Computed values

SrTiO<sub>3</sub> [Amm2] (on the lattice of BaTiO3) was studied in DFT-PBEsol, where its mean distance to the nearest neighbour equals 2.034 Å and its mean distance from the Sr site to its 12 nearest neighbours equals 2.834 Å.

TaSnSi<sub>4</sub>CGe<sub>5</sub> [R3] was studied in DFT-r2SCAN (remark: doubtful: it includes the strain energy of another functional's geometry), where its formation energy equals 0.5 eV per atom.

Zr<sub>2</sub>Co<sub>2</sub>Ag [P4/mbm] was studied in DFT-PBEsol, where its density of states within about 0.2 eV of the Fermi level equals 0.943 states/eV per atom, its shear modulus (Hill average) equals 53.32 GPa, its Young's modulus (Hill average) equals 143.4 GPa, its elastic constant C11 equals 217.7 GPa, its elastic constant C12 equals 117.6 GPa and its elastic constant C13 equals 131.7 GPa.

Y<sub>3</sub>Au<sub>2</sub>Al<sub>7</sub> [R-3m] was studied in DFT (LDA) (remark: doubtful: it includes the strain energy of another functional's geometry), where its formation energy equals -0.6 eV per atom.

Sn<sub>2</sub>CdBi<sub>2</sub> [I4/mmm] was studied in r2SCAN+SOC (remark: doubtful: it includes the strain energy of another functional's geometry), where its formation energy equals 0.2 eV per atom.

Nb<sub>2</sub>GeO<sub>6</sub> [C2/c] was studied in DFT-PBEsol, where its formation energy equals -2.4 eV per atom.

Within AM05, AgAlO2 [P63/mmc] (+4.5% shear strain between [0001] and [11-20]) is found to have a mean electron effective mass of 0.47 electron masses.

Within r2SCAN+D3(BJ), C<sub>3</sub>H<sub>5</sub>N<sub>9</sub> [P-1] (at 4.5 GPa) is found to have a longest distance from H to its first shell of neighbours of 1.088 Å and a change in volume of -15.93 %.

Pb<sub>4</sub>GaTaO<sub>8</sub> [Cmmm] (at 6 GPa) was studied in DFT-r2SCAN, where its volume equals 14 Å³ per atom.

Z phase (TaCrN) was studied in DFT-r2SCAN, where its elastic constant C33 equals 516.8 GPa, its elastic constant C44 equals 139.8 GPa, its Poisson's ratio (Hill average) equals 0.255, its longitudinal speed of sound in a polycrystal equals 6.788 km/s, its transverse speed of sound in a polycrystal equals 3.891 km/s and its elastic Debye temperature equals 577.8 K.

Within DFT-r2SCAN, Au<sub>3</sub>Ni<sub>4</sub>In<sub>2</sub> [C2/m] (+1% biaxial strain in the (001) plane) is found to have a volume of 15 Å³ per atom.

Within r2SCAN+rVV10, C<sub>4</sub>H<sub>6</sub>N<sub>6</sub>O<sub>3</sub> [C2/c] (remark: doubtful) is found to have a hole mass (harmonic mean over directions) of 3.947 m_e.

GeO<sub>2</sub> [Pbca] was studied in AM05, where its calculated band gap equals 2.1 eV. In experiments on GeO2 (rutile, P42/mnm), the band gap is 4.68 eV (10 K, optical absorption).

K2InYI6 [R3] was studied in vdW-DF-C09, where its calculated smallest direct gap equals 2.695 eV.

Within HSE06+D3, C<sub>12</sub>Cl<sub>8</sub>N<sub>4</sub>S<sub>2</sub> [C2/m] (at 3 GPa) is found to have a calculated smallest direct gap of 0.968 eV.

TaNb5P6 [Amm2] (-2% biaxial strain in the (100) plane) was studied in DFT-PBEsol, where its calculated band gap equals 0.0 eV.

Within TASK, Ni<sub>2</sub>AuSn<sub>4</sub> [R-3m] is found to have a density of states within about 0.2 eV of the Fermi level of 0.332 states/eV per atom.

MgBe<sub>3</sub>Se<sub>4</sub> [P-43m] (+3% biaxial strain in the (001) plane, other dimensions held) was studied in B1WC, where its calculated band gap equals 3.5 eV.

Within rVV10, C6Cl4O2 [P21/c] (-0.75% biaxial strain in the (001) plane) is found to have a hole mass (harmonic mean over directions) of 2.115 m_e, an energy relative to the unstrained cell of 0.102 meV/atom and a mean in-plane stress, positive in tension of -0.135 GPa.

HfMn<sub>2</sub>Ga<sub>5</sub> [I4/mmm] (spins ferromagnetic) was studied in DFT-PBEsol, where its density of states within about 0.4 eV of the Fermi level equals 0.415 states/eV per atom, its spin polarisation near the Fermi level equals -13.34 % and its largest spin moment on one atom equals 2.234 μB.

Within v2-sregTM, NbW<sub>2</sub>Mo<sub>3</sub>Co<sub>7</sub> [R3m] is found to have a net magnetic moment of 0.2 μB per atom.

Within N12, Ba<sub>2</sub>MnZn<sub>2</sub>As<sub>2</sub>O<sub>2</sub> [I4/mmm] (spins ferromagnetic) is found to have a density of states within about 0.4 eV of the Fermi level of 0.316 states/eV per atom, a spin polarisation near the Fermi level of -67.53 % and a largest spin moment on one atom of 3.909 μB.

Within HSE06+D3(BJ), 1T-TaS2 [P-3m1] (+1% uniaxial strain along [11-20]) is found to have a calculated band gap of 0.0 eV.

TeSe<sub>3</sub>O [P1] was studied in DFT-HSE06, where its calculated smallest direct gap equals 1.975 eV.

Within DFT-PBEsol, Ga2SeTe2 [Imm2] (+0.75% uniaxial strain along [100]) is found to have an energy relative to the unstrained cell of 0.281 meV/atom and a uniaxial stress, positive in tension of 0.470 GPa.

BaIr2B2 [I4/mmm] was studied in DFT-HSE06 (remark: doubtful: it includes the strain energy of another functional's geometry), where its formation energy equals -0.6 eV per atom.

In<sub>2</sub>Al<sub>3</sub>P<sub>5</sub> [R3m] (-0.75% biaxial strain in the (10-10) plane) was studied in SevenNet-l3i5+D3(BJ) (machine-learned potential), where its energy relative to the unstrained cell equals 1.086 meV/atom and its mean in-plane stress, positive in tension equals -1.054 GPa.

ZrNbTi<sub>2</sub>V<sub>2</sub>Ru<sub>2</sub> [P-4m2] was studied in r2SCAN+D3(BJ), where its formation energy equals -0.3 eV per atom.

PbGe3SSe3 [Cm] was studied in r2SCAN+rVV10, where its volume equals 24 Å³ per atom.

Within TASK, MnScSb2 [P-3m1] is found to have a density of states within about 0.2 eV of the Fermi level of 0.379 states/eV per atom, a mean Fermi velocity of 5.875 10⁵ m/s, a spin polarisation near the Fermi level of 79.89 % and a largest spin moment on one atom of 4.187 μB.

Within MACE-MPA-0 (machine-learned potential), Ta<sub>6</sub>MoW<sub>4</sub>Co [Imm2] is found to have a formation energy of -0.1 eV per atom.

Within DFT-HSE06, EuAgTeF [P4/nmm] (-1.5% uniaxial strain along [110]) is found to have a net magnetic moment of 1.8 μB per atom.